Simulation summary

* chalcopyrite ZnSiAs2 in #122: revPBE V/N 22.6 A^3/atom
* LaFe4Sb12 in Im-3: vdW-DF2 lattice parameter along the a axis 9.547 Å; vs experimental value: a = 9.139 Å
* triclinic Al3 Li1 N4 Sr1 in #2: r²SCAN+rVV10 V/N 11.4 A^3/atom
* zinc blende BP: DFT (PBEsol) longitudinal elastic wave velocity 11.4 km/s, transverse acoustic velocity 7.37 km/s, θD 1062 K; vs experimental value: Debye temperature 985 K